{"formula": "AgRaBr3", "sg": "C2/m", "xc": "r²SCAN+rVV10", "distance to the next valence band [eV]": 0.17}
{"formula": "KRbI2", "sg": "R-3m", "xc": "r²SCAN+rVV10", "theoretical least direct gap with spin-orbit coupling [eV]": 4.17}
{"formula": "Sr2Ir12Si7", "sg": "P-3", "xc": "r2SCAN", "interband ε2 (3 eV)": 15, "interband ε2 (5 eV)": 8.0}
{"formula": "Ho2DyRb3S6", "sg": "C2/m", "xc": "r²SCAN+rVV10", "electron density of states mass [m_e]": 1.3, "effective density of conduction states at 300 K [per cm³]": 3.8e+19, "distance to the next conduction band [eV]": 0.51, "hole mass [m_e]": 0.90, "hole density of states mass [m_e]": 1.7, "effective density of valence states at 300 K [per cm³]": 5.8e+19}
{"formula": "Bi2CdEu", "sg": "I4/mmm", "xc": "r²SCAN+rVV10", "formation energy [eV/atom]": -0.60}
{"formula": "Fe2HgCl8", "sg": "C2/m", "xc": "r²SCAN+U+rVV10", "mean electron effective mass [m_e]": 32.00}
{"formula": "AlAgBa2S4", "sg": "P21/c", "xc": "r²SCAN+rVV10", "formation energy [eV/atom]": -1.74}
{"formula": "SnHgBaS4", "sg": "Pnn2", "measured": "SnHgBaS4 (Ama2): band gap = 2.77 eV (powder)", "xc": "HSE06", "theoretical band gap [eV]": 2.98}
{"formula": "Zn2Ag3F8", "sg": "C2/m", "xc": "r2SCAN", "elastic constant (C46) [GPa]": 11.7}
{"formula": "Ba3Zn2Ge2", "sg": "C2/m", "xc": "r2SCAN", "interband ε2 (0.5 eV)": 26, "interband ε2 (0.75 eV)": 20, "interband ε2 (1 eV)": 15, "interband ε2 (1.25 eV)": 13, "interband ε2 (1.5 eV)": 15, "interband ε2 (2 eV)": 14}
{"formula": "MnMoV4", "sg": "P-3m1", "xc": "r2SCAN", "net magnetic moment [μB/atom]": 0.00}
{"formula": "MgBeSi2As4", "sg": "I-4", "xc": "r2SCAN", "hole mass (in the ab plane) [m_e]": 0.54, "hole mass (along c) [m_e]": 0.49}
{"formula": "Co3Ni3Te2O16", "sg": "Cm", "xc": "r²SCAN+U", "net spin moment (with spin-orbit coupling) [μB per formula unit]": 1.00}
{"formula": "NbRbOBr4", "sg": "C2", "xc": "r²SCAN+rVV10", "mean electron effective mass [m_e]": 2.60}
{"formula": "SrCaSn(PO4)2", "sg": "P21/m", "xc": "r2SCAN", "field gradient Vzz (Sr) [×10²¹ V/m²]": -4.66, "field gradient's asymmetry (Sr)": 0.53, "quadrupole coupling size (Sr) [MHz]": 34.3, "highest NQR line (Sr) [MHz]": 5.59, "field gradient Vzz (Ca) [×10²¹ V/m²]": -2.17, "field gradient's asymmetry (Ca)": 0.84}
{"formula": "Al2Cu4TiSc", "sg": "I41/amd", "xc": "r2SCAN", "formation energy [eV/atom]": -0.40}